DFT results

| Compound | Symmetry | Case | Functional | Remark | Result | experimental value |
|---|---|---|---|---|---|---|
| rock-salt CoO | Fm-3m | - | vdW-DF-cx | in its own antiferromagnetic order | magnetic moment 0.0 μB/atom | - |
| alpha-Cr2O3 | - | cell and ions relaxed in r2SCAN+rVV10 | HSE | on the structure from r²SCAN+rVV10 | electronic part of the relative permittivity (ε_el) 5.27 | electronic permittivity = 6.5 (from n squared) |
| layered perovskite Sr2RuO4 | - | - | HSE | - | second-order elastic constant C33 256 GPa; second-order elastic constant C44 62.3 GPa; second-order elastic constant C66 58.9 GPa | C33 = 257.2 GPa (tetragonal layered perovskite, single crystal, 4 K, resonant ultrasound spectroscopy), C44 = 65.7 GPa (300 K, resonant ultrasound spectroscopy), C66 = 61.2 GPa (300 K, resonant ultrasound spectroscopy) |
| Ca3Fe2Si3O12 garnet | - | - | GGA-PBE | - | Fe spin moment 3.85 μB | - |
| CaZn2N2 | P-3m1, #164 | - | GGA-PBE | - | volume per atom 13 Å3/atom | - |
| diopside (CaMgSi2O6) | - | - | revPBE+D3 | - | shear modulus (isotropic average) 70.6 GPa; isotropic modulus of elasticity E 175 GPa; Poisson's ratio (polycrystalline average) 0.239; second-order elastic constant C11 211 GPa; second-order elastic constant C12 74.1 GPa; second-order elastic constant C13 58.1 GPa | shear modulus = 72.7 GPa (Brillouin scattering), Young's modulus = 160.3 GPa (diopside), Poisson's ratio = 0.26 (diopside, polycrystal, quasi-isotropic average) |
| braunite Mn7SiO12 | - | - | r2SCAN0 | - | magnetic moment 1.4 μB/atom | - |
| BaZnOS | Cmcm, #63 | - | BLYP | - | unit-cell parameter a 4.034 Å; length of lattice vector b 13.328 Å; c 6.274 Å | a = 3.962, b = 12.854, c = 6.117 Å (240 K, diffraction, on the paper's own axes) |
| cubic perovskite EuTiO3 | - | - | optB86b-vdW | in its own antiferromagnetic order | magnetic moment 0.0 μB/atom | EuTiO3 (I4/mcm): saturation moment per atom = 1.386 μB (powder, in a saturating field, 1.3 K, saturation magnetisation above 1.4 T) |
| BaEr2CuO5 | Pnma | - | HSE06+D3 | - | ΔE_f -3.0 eV atom⁻¹ | - |
| Ce2O3 | P-3m1 | - | HSEsol | - | calculated minimum direct band gap 2.58 eV | band gap = 2.4 eV (optical measurement) |
| Ti3AlC2 MAX phase | - | - | r²SCAN | - | c 18.641 Å | c = 18.62 Å (312 MAX, powder) |
| malayaite (CaSnSiO5) | - | - | revPBE | - | ΔE_f -2.3 eV atom⁻¹ | - |
| Ta4AlC3 MAX phase | - | - | rVV10 | - | ΔE_f -0.5 eV atom⁻¹ | - |
| Lu5In3 | P63/mcm | - | HSE06+D3 | - | ΔE_f -0.5 eV atom⁻¹ | - |
| Li2In2SiS6 | Cc, #9 | based on the r2SCAN crystal structure | mBJ | - | calculated minimum direct band gap 3.28 eV | band gap = 3.61 eV |
| marcasite-type RuP2 | Pnnm | - | B3LYP | - | calculated bandgap energy 1.4 eV | optical gap = 0.8 eV (300 K, direct) |
| CsCdInTe3 | C2/c, #15 | - | LAK | - | volume per atom 43 Å3/atom | volume = 39.58 Å³/atom (293 K, diffraction) |
| 9R-BaRuO3 | R-3m, #166 | - | BEEF-vdW | - | unit-cell parameter a 5.824 Å; c 21.992 Å | a = 5.748, c = 21.578 Å (9-layer polytype, synchrotron X-ray powder diffraction) |
| Heusler Ni2HfAl | Fm-3m | - | LDA | - | Ni spin moment 0.00 μB | - |
| monteponite (CdO) | - | - | BEEF-vdW | without LO-TO splitting | highest-frequency Γ mode without LO–TO splitting 228 cm⁻¹ | highest zone-centre phonon = 262 cm⁻¹ (rocksalt, infrared measurements) |
| A15 Cr3Si | - | - | RPBE | - | unit-cell parameter a 4.541 Å | a = 4.56 Å (cubic) |
| Pt2B | P63/mmc, #194 | - | PBE0 | - | volume per atom 13 Å3/atom | - |
| BaMn2P2 | I4/mmm, #139 | - | PBE+U | - | volume per atom 23 Å3/atom | volume = 21.29 Å³/atom (diffraction) |